gas-phase ion-pair formation e⁻ + Ga(vinyl)3 → Ga(vinyl)2⁺ + C2H3⁻ + e⁻
functional: ωB97M-V//ωB97X-D3(BJ)
remark: not checked against measurements
thermochemical reaction threshold ΔE(0 K): 8.94 eV

amorphous gallium zinc oxide (Ga:Zn = 1:2 in atomic ratio) with interstitial hydrogen, 156-atom supercell, sample 3, E<sub>F</sub> at the CBM, referenced to ½H<sub>2</sub>
functional: HSE
remark: a learned potential made the glass; not checked against measurements
minimum formation energy among the sites for charge +1: -0.82 eV
formation energy at the most stable site in charge state -1 (hydride only at charge -1): 0.18 eV

pre-reactive complex of the abstraction Zn(C<sub>2</sub>H<sub>5</sub>)<sub>2</sub> + OH → Zn(CH<sub>3</sub>CH)(C<sub>2</sub>H<sub>5</sub>) + H<sub>2</sub>O in the gas phase, in the doublet electronic state
functional: PW6B95-D3(BJ)//ωB97X-D3(BJ)
remark: not checked against measurements
enthalpy minus the summed enthalpies of the isolated reactants, all at 298 K: -172.0 kJ mol⁻¹

gaseous SiCl3(NCO)⁻, doublet, anion of: trichloro(isocyanato)silane
functional: ωB97X-D3(BJ)
Hirshfeld partial charge on silicon: 0.23 e
minimum Hirshfeld atomic charge q(Cl): -0.33 e
most positive Hirshfeld charge on a single Cl atom: -0.22 e
Hirshfeld charge on the isocyanato ligand: -0.35 e
Hirshfeld spin population ρ<sub>spin</sub>(Si): 0.53
lowest spin population on an individual chlorine atom from Hirshfeld analysis: 0.05

polar orthorhombic ZrO<sub>2</sub> (space group Pca2_1) with 6.25% of the cations replaced by Y and 3.12% of the anions replaced by F, stress-free, Zr<sub>30</sub>Y<sub>2</sub>O<sub>62</sub>F<sub>2</sub> SQS supercell, one configuration
functional: GGA-PBEsol
remark: not checked against measurements
B<sub>H</sub>: 202 GPa
Hill-averaged shear modulus: 99 GPa

the gas-phase reaction ZrCl4(OMe2) → ZrCl4 + Me2O
functional: a collision-limit estimate on PBE0-D3(BJ)
remark: not checked against measurements
log10(k∞,max/s⁻¹) at 200 °C: 10.5
log10(k∞,max/s⁻¹) at 300 °C: 11.7
log10(k∞,max/s⁻¹) at 400 °C: 12.5

gaseous TaI, name: tantalum monoiodide
functional: PBE0-D3(BJ)//ωB97X-D3(BJ)
remark: not checked against measurements; includes a large, rough spin-orbit shift; a ground state's spin is unsure
AEA: 1.57 eV

amorphous In-Zn oxide (In:Zn = 5:1), H atom (of a hydroxyl; nearest O at 1.000 and 1.62 Å; its O has Zn at 2.03 Å (which has 5 O), In at 2.18 Å (6 O), In at 2.36 Å (6 O)) at interstitial H (charge -1; as a hydroxyl; nearest metals Zn at 2.5 Å, In at 2.6 Å, In at 2.8 Å, In at 2.9 Å and In at 2.9 Å)
functional: r²SCAN
remark: such values missed their lab check, which had only other elements; a learned potential made the glass; it may ionize in a larger cell; metals trap two of the electrons, and in HSE06 such forms are almost never as stable as charge +1; includes a lasting rearrangement of the glass
nuclear quadrupole coupling constant C_Q of ²H: 0.190 MHz
electric field gradient asymmetry parameter: 0.02

sapphire (Al<sub>2</sub>O<sub>3</sub>), complex formed by an interstitial hydrogen atom and an aluminum vacancy defect, charge -2, C1 symmetry, atom: the defect's H, with 1 O as neighbours
functional: r²SCAN
d(H···O) to the closest acceptor that O–H points towards: 2.14 Å
donor–acceptor distance d(O···O) for the closest acceptor faced by O–H: 2.93 Å
angle at H between the donor O and the nearest acceptor (O) that the O-H group faces: 136 degrees

pristine C54-TiSi<sub>2</sub>(001), reaction Mo(cht)(CO)3 → C10H7MoO3* + H* (by C-H scission; Mo(cht)(CO)3 = tricarbonyl(cycloheptatriene)molybdenum), cell footprint 1.57 nm², gas pressure set to 10 Pa
functional: transition-state theory on optB88-vdW//r2SCAN+rVV10
remark: r2SCAN+rVV10 missed its lab check on sticking probabilities; a lower path may exist; a lower, reacted state exists; includes a rearrangement of the surface; other bonds change too; the adsorbed molecule has a nearly broken bond; the slab has a lower form
Arrhenius activation energy of the reaction from the adsorbed state at 250 °C: 1.10 eV
log10 of the first-order rate constant for reaction of the adsorbed species, in s⁻¹, at 250 °C: 0.0

amorphous InGaZnO4 with 6.9 OH per nm², surface Zn atom (bonded to 4 O, and to O of the adsorbate; 2.5 Å below the adsorbate-free surface's top heavy atom) beside reacted CO (turned into CHO2 (with OH from the slab, on In and Zn)), coverage 0.86 per nm²
functional: HSE06 ΔSCF on r2SCAN+rVV10 geometries
remark: its lab check passed, but had no case like this; one small patch, and a learned potential made the glass; the surface is metastable, as it has a lower form; its calibration, in a metal, may not carry over; other products may be lower
Zn 2p3/2 core-level binding energy (CLBE, from the surface's pre-adsorption vacuum level, aligned to one measured peak): 1026.05 eV

the gas-phase dissociative ionization e⁻ + BCl2(Me-amd) → BCl(Me-amd)⁺ + Cl + 2 e⁻, Me-amd: N,N'-dimethylacetamidinato
functional: B2GP-PLYP-D3(BJ)//ωB97X-D3(BJ)
remark: not checked against measurements
thermochemical reaction threshold ΔE(0 K): 9.80 eV

clean (-111)-oriented slab of monoclinic HfO<sub>2</sub>, etch step *HfBr + HBr(g) → *HfBr-Br + H (on 1 O) (HBr splitting its H-Br bond; once the site has reacted with 1 HBr), in-plane supercell area: 1.31 nm2
functional: HSE06-D3(BJ)//r2SCAN+rVV10
remark: not checked against measurements; the product isn't quite the equation's; the saddle may be that of another motion
reverse activation energy from an intermediate: 0.79 eV

FeB-type HfSi
functional: GGA-PBEsol
unit-cell parameter a: 6.8264 Å
lattice constant b: 3.7564 Å
c-axis length: 5.2028 Å
measured: a = 6.889, b = 3.772, c = 5.223 Å (diffraction, on the paper's own axes)

sublimation Ga3(NMe2)3H6(s) → Ga3(NMe2)3H6(g), molecular solid crystallizing in P21/c, primitive cell containing 4 formula units
functional: rev-vdW-DF2
remark: this method missed its lab check on differences between like compounds; probably too high, as the crystal has no thermal expansion or disorder
ΔS<sub>sub</sub>(298 K, 1 bar): 185 J/(mol K)

the gas-phase dissociation Mo(C6H6)(CO)2 → Mo(CO)2 + C6H6
functional: r2SCAN-D4//ωB97X-D3(BJ)
remark: not checked against measurements; a ground state's spin is unsure
BDE at 0 K: 2.83 eV

amorphous In-Ga oxide (In:Ga = 1:5), Ga atom (bonded to 4 O; 3.37 Å from the defect) at an O vacancy holding one H (charge -1; as H on metal; the missing O was bonded to 3 Ga; nearest metals Ga at 1.9 Å, Ga at 2.0 Å, Ga at 2.6 Å, Ga at 3.2 Å and Ga at 3.4 Å)
functional: r²SCAN
remark: such values missed their lab check; a learned potential made the glass; metals trap two of the electrons, and in HSE06 such forms are almost never as stable as charge +1
⁷¹Ga QCC (C_Q): 20.3 MHz
electric field gradient asymmetry parameter: 0.32

NbCl<sub>4</sub>(ads) → NbCl<sub>3</sub>(ads) + Cl(ads) on Si-terminated NbSi<sub>2</sub>(10-12)
functional: rev-vdW-DF2
remark: this method puts whole depositions too far uphill; the surface itself rearranges
reaction energy for separately adsorbed reactants and products: -0.73 eV

MoNiP8 (P-31c), r2SCAN structure
functional: r2SCAN + SOC
G/A (ballistic) across (0001): 0.110 ×10¹⁵ S/m²
G/A (ballistic) across (10-10): 0.0777 ×10¹⁵ S/m²
G/A (ballistic) across (11-20): 0.0796 ×10¹⁵ S/m²
G/A (ballistic) across (10-11): 0.0890 ×10¹⁵ S/m²

gas-phase abstraction pathway from TiF<sub>4</sub> + SiH<sub>3</sub> to TiF<sub>3</sub> + SiH<sub>3</sub>F
functional: transition-state theory with Eckart tunneling on ωB97M-V//ωB97X-D3(BJ)
remark: not checked against measurements
base-10 logarithm of the limiting high-pressure rate constant k<sub>∞</sub> in cm³ molecule⁻¹ s⁻¹ at 100 °C: -16.3
base-10 logarithm of the limiting high-pressure rate constant k<sub>∞</sub> in cm³ molecule⁻¹ s⁻¹ at 200 °C: -15.4
base-10 logarithm of the limiting high-pressure rate constant k<sub>∞</sub> in cm³ molecule⁻¹ s⁻¹ at 300 °C: -14.9
base-10 logarithm of the limiting high-pressure rate constant k<sub>∞</sub> in cm³ molecule⁻¹ s⁻¹ at 400 °C: -14.4

LiIrGa2 (Fm-3m)
functional: LAK
remark: not checked against measurements
ρ₀λ product (constant mean free path approximation): 8.44 ×10⁻¹⁶ Ω m²

H-Ge(111) surface with each top Ge atom singly terminated, etch step (*Ge)GeI3 → *GeI + GeI2(g) (GeI2 leaving), lateral cell size: 1.25 nm²
functional: RPBE//r2SCAN+rVV10
remark: r2SCAN+rVV10 missed its lab check on desorption
net energy change of the reaction ending in isolated products: -0.07 eV
energy required to desorb the volatile reaction product: -0.13 eV

rutile-phase TiO<sub>2</sub> containing 2 Al in place of Ti and 1 vacant O site per 16 formula units, lowest arrangement found, (001) film at 0% biaxial strain, space group Fmm2
functional: r2SCAN+rVV10
remark: not checked against measurements
elastic strain energy relative to the stress-free state: 0.0 meV per formula unit
average biaxial stress (+ tensile, − compressive): 0.0 GPa

hydroxylated α-cristobalite SiO<sub>2</sub>(101) with 4.9 single silanols per nm², reaction O-SiH(NMe2)2* + OH → O-Si(NMe2)2(OH)* + H (ligand's substitution by a radical; following O-H* + SiH(NMe2)3 → O-SiH(NMe2)2* + HNMe2; the grafted Si is bonded to one O of the surface), 1.63 nm² simulation cell
functional: ωB97M-V//r2SCAN+rVV10
remark: not checked against measurements; a higher saddle may lie on the way; depends on whether the radical takes a hydrogen bond
apparent activation energy (TS relative to the separated reactants): -1.49 eV
reverse activation energy from the adsorbed products: 0.12 eV
overall activation energy, largest rise from any state to a later one, with desorption included: 0.00 eV

Ba-alloyed SrTiO<sub>3</sub> perovskite with 3 Ba on the Sr sublattice per 4 formula units, lowest arrangement found, (001) film clamped to the lattice of LaNiO3, space group P4mm, pseudocubic axes a ≤ b
functional: r2SCAN+rVV10
remark: not checked against measurements; for one orientation of the dopants; omits the quantum motion that keeps real SrTiO3 non-polar; includes local shifts around the defects
average Ti polar off-centering along a: 0.000 Å
mean polar displacement Δ_Ti along b: 0.000 Å
average polar shift of Ti in the c direction: 0.301 Å

amorphous In-Ga-Zn oxide (In:Ga:Zn = 3:1:1), H atom (of a hydroxyl; nearest O at 0.978 and 2.06 Å; its O has Zn at 1.97 Å (which has 4 O), Ga at 2.07 Å (5 O), Ga at 2.11 Å (5 O)) at an O vacancy holding two H (charge +2; as one H on metal and a hydroxyl; the missing O was bonded to 1 In and 3 Zn; nearest metals In at 2.0 Å, Zn at 2.1 Å, Zn at 2.3 Å, Zn at 2.8 Å and Zn at 3.1 Å)
functional: HSE06 on r2SCAN geometries
remark: such values missed their lab check, which had only other elements; a learned potential made the glass
nuclear quadrupole coupling constant C_Q of ²H: 0.262 MHz
electric field gradient asymmetry parameter: 0.02

amorphous In-Ga-O with In:Ga = 3:1, O atom (neighbours In at 2.02 Å (which has 6 O), In at 2.04 Å (5 O), In at 2.06 Å (4 O); 2.4 Å from the defect) at interstitial H (charge -1; as H on metal; nearest metals In at 1.9 Å, In at 2.0 Å, In at 3.2 Å, In at 3.4 Å and In at 3.5 Å)
functional: LAK ΔSCF on r2SCAN geometries
remark: not checked against measurements; a learned potential made the glass; usually not the lowest form at this charge; without the cell's charged background, about 0.2 eV higher per unit of positive charge
ΔBE(O 1s) relative to the O mean in the defect-free film: -0.71 eV

hydroxyl-covered monoclinic ZrO<sub>2</sub>(-111) with a bridging OH density of 4.5 × 10¹⁴ cm⁻², surface Zr atom (bonded to 6 O, and to O of the adsorbate; 1.5 Å below the adsorbate-free surface's top heavy atom) beside the adsorbed product of the step (O)2Zr(C5H5)(NMe2)* + H2O → (O)2Zr(C5H5)(OH)* + HNMe2 (earlier: ZrCp(NMe2)3 binds at O-H and loses NMe2 as HNMe2, then the grafted group loses NMe2 as HNMe2 to another O-H), coverage 0.75 × 10¹⁴ cm⁻²
functional: r2SCAN+rVV10
remark: the product may have lower forms
smallest bond length d(Zr–O): 2.06 Å
max. Zr-O bond distance: 2.27 Å
Zr(surface)-O(adsorbate) bond distance: 2.19 Å

one Ni atom on free-standing graphene with a six-atom hole (one ring) whose 6 rim atoms are replaced by N, where it lands, in a periodic sheet of 66 atoms
functional: r2SCAN+rVV10
work function on the side with the atom: 4.07 eV

planar-constrained hexagonal h-AlN with 4.17% of the cations replaced by Mg and 2.08% by Ta, stress-free, Al<sub>45</sub>Mg<sub>2</sub>TaN<sub>48</sub> SQS supercell, one configuration
functional: r²SCAN
remark: not checked against measurements
a lattice parameter: 3.311 Å
unit-cell parameter c: 4.161 Å

adsorbed CH<sub>3</sub>C on Ni(111)
functional: rev-vdW-DF2
remark: this method missed its lab check
ΔE<sub>f</sub> [CH<sub>4</sub>(g)/H<sub>2</sub>(g) reference]: 1.25 eV

hexagonal BeO (P6<sub>3</sub>mc, no. 186), growth-type intrinsic stacking fault (I1) on (0001), ε<sub>zz</sub> = −3% (z ∥ plane normal), enthalpy at the corresponding fixed σ<sub>zz</sub>
functional: LDA on r2SCAN geometries
remark: not checked against measurements
fault energy per unit area: 41.3 mJ/m²